Computed values

formula  symmetry  system  theory  remark  result  expt.
Mn2CoIn  F-43m  +1.2% equibiaxial strain in (001)  PBEsol+DMFT  -  highest long-lived on-site d-electron moment in the paramagnetic (PM) phase 3.305 μ_B; max. d-shell μ_inst 3.518 μ_B  -
In8AlGaP6Bi4  C2  -  DFT (r2SCAN)  -  average volume per atom 29.1 A^3/atom  -
Mn2Ga2S5  P63/mmc  using the Co2Ga2S5 cell parameters  PBEsol+DMFT  -  highest long-lived on-site d-electron moment in the paramagnetic (PM) phase 4.372 μ_B; max. d-shell μ_inst 4.428 μ_B  -
KCdCO3F  P-6m2  under 1.5 GPa  DFT (r2SCAN)  -  cell parameter a 5.019 Å; cell parameter along the c axis 4.405 Å; ρ_calc 3.984 g/cm³; mean nearest-neighbor separation 1.754 Å; shortest F–neighbor distance in the first coordination shell 2.203 Å; distance from fluorine to the furthest atom in its first coordination sphere 2.203 Å  KCdCO3F (P-6m2) at ambient pressure: a = 5.132, c = 4.432 Å (293 K, diffraction)
rutile SnO2  -  -1.5% equibiaxial strain in (100)  AM05  -  effective mass of electrons 0.20 mₑ  unstrained SnO2 (P42/mnm): electron mass 0.3 m_e (density-of-states)
C6H16B2Cl4N2  P-1  +1.5% equibiaxial strain in (001)  HSE06+D3  -  calculated Eg^dir 7.513 eV  -
B3 BeSe  -  -  DD-PBE0  -  calculated Eg^dir 5.523 eV  smallest direct gap 5.5 eV (zincblende, direct gap at zone centre)
Zr2CoGe2  C2/m  under 15 GPa  DFT (r2SCAN)  -  average DOS within approximately ±0.2 eV of the Fermi level 0.514 states/eV per atom  -
PdCd  Pm-3m  -  MS2  -  average DOS within approximately ±0.2 eV of the Fermi level 0.398 states/eV per atom  -
anticotunnite Li2O  -  +1.5% equibiaxial strain in (100)  AM05  -  harmonic average of the effective mass of holes over crystal directions 1.520 mₑ  -
PdSn  P6/mmm  -  DFT (PBEsol)  -  average volume per atom 20.1 A^3/atom  PdSn (Pnma): volume 18.74 Å³/atom (diffraction)
Hf4TeSe3  C2  -1.6% equibiaxial strain in (010)  DFT (PBEsol)  -  average volume per atom 19.6 A^3/atom  -
TiNbGaC  Pm  -  DFT (r2SCAN)  -  average DOS within approximately ±0.2 eV of the Fermi level 0.414 states/eV per atom  -
ZrIrCo4  F-43m  uniaxial ε_[001] = +1.5%, ε⊥ = 0  BLYP  -  average DOS within approximately ±0.2 eV of the Fermi level 1.272 states/eV per atom; spin polarization near the Fermi level -65.45 %; max. atomic spin moment ms 1.437 μ_B  -
IrO3  R-3c  +1% biaxial strain in the (11-20) plane  DFT (LDA)  -  average DOS within approximately ±0.2 eV of the Fermi level 0.502 states/eV per atom  -
hexagonal TiB2  -  +2.4% [11-20] uniaxial strain  DFT (PBEsol)  -  average DOS within approximately ±0.2 eV of the Fermi level 0.131 states/eV per atom; strain-induced change in total energy 8.827 meV per atom; stress along the uniaxial loading direction (positive for tension) 14.78 GPa  -
HfTa2VC3  R3m  -  OFR2  doubtful: it includes the strain energy of another functional's geometry  ΔEf -0.64 eV/atom  -
W5Mn3  P4/mmm  -  PET-OMat-S (machine-learned potential)  -  C44 75.83 GPa; Poisson's ratio (Hill) 0.367; polycrystalline longitudinal elastic wave velocity vl 4.276 km/s; transverse acoustic velocity vT in polycrystalline form 1.962 km/s; Debye temperature ΘD from the average sound velocity 270.9 K  -
RaMgAsH  P3m1  -  r²SCAN+SOC  -  effective mass of electrons 0.33 mₑ  -
IrTl2SbO8  Cmmm  -  SCAN+rVV10  -  average volume per atom 12.9 A^3/atom  -
Ba2CaRu3O9  R-3m  -  DFT (r2SCAN)  -  average volume per atom 13.2 A^3/atom  -
C9H5N  P-1  -  HSE06+D3(BJ)  -  calculated Eg^dir 3.993 eV; harmonic average of the effective mass of holes over crystal directions 3.356 mₑ  -
Cu6MgGe  P4/mmm  -  r²SCAN+rVV10  -  average DOS within approximately ±0.2 eV of the Fermi level 0.309 states/eV per atom  -
AgInTe2  Pmc21  -  hybrid DFT (HSE06)  -  calculated bandgap 0.76 eV  AgInTe2 (I-42d): band gap 0.99 eV (300 K, indirect, absorption)
CaCu3O4  Cmmm  -1.5% [010] uniaxial strain  PBEsol+DMFT  -  calculated bandgap 0.00 eV  -
Ta8Hg  I4/mmm  +1.6% [110] uniaxial strain  DFT (r2SCAN)  -  strain averaged over the two transverse directions -0.513 %  -
Na2AlBSe4  I-4  -  DFT (PBEsol)  -  calculated Eg^dir 2.540 eV  -
Zn2CdPb4STe6  Cm  -  DFT (PBEsol)  -  ΔEf -0.29 eV/atom  -
BaAs2Cl8  C2/m  -  r²SCAN+D3(BJ)  -  average volume per atom 27.4 A^3/atom  -
rutile-type WO2  -  -  DFT (PBEsol)  -  C33 541.1 GPa; C44 154.3 GPa; Poisson's ratio (Hill) 0.286  -
Ru6In5P  Immm  -  DFT (r2SCAN)  -  cell parameter a 4.444 Å; unit cell dimension b 6.392 Å; cell parameter along the c axis 13.31 Å; ρ_calc 10.64 g/cm³; mean nearest-neighbor separation 2.615 Å  -
CoNi3Au2Sn8  Pm  -  PET-OMat-S (machine-learned potential)  without LO-TO splitting  highest phonon wavenumber at q = 0 (without LO–TO splitting) 204 1/cm  -